Simulation summary

Formula & Space group & Theory & Bulk modulus [GPa] & experimental value \\
\hline
Zr2RuAl3 & P6_3/mmc & r2SCAN & 145 & - \\
Bi4Te5S & Cm & r²SCAN+D4 & 26 & - \\
PtN2 & Pa-3 & r²SCAN+rVV10 & 332 & bulk modulus 354 GPa (X-ray equation of state) \\
Ca4RhZn & C2/c & r2SCAN & 29 & - \\
Pr2Co15Al2 & R-3m & r2SCAN & 145 & - \\
LiPtGa2 & Fm-3m & r2SCAN & 121 & - \\
BaZnB2O5 & C2 & r2SCAN & 61 & - \\
Bi2NiO6 & P4_2/mnm & r²SCAN+rVV10 & 163 & - \\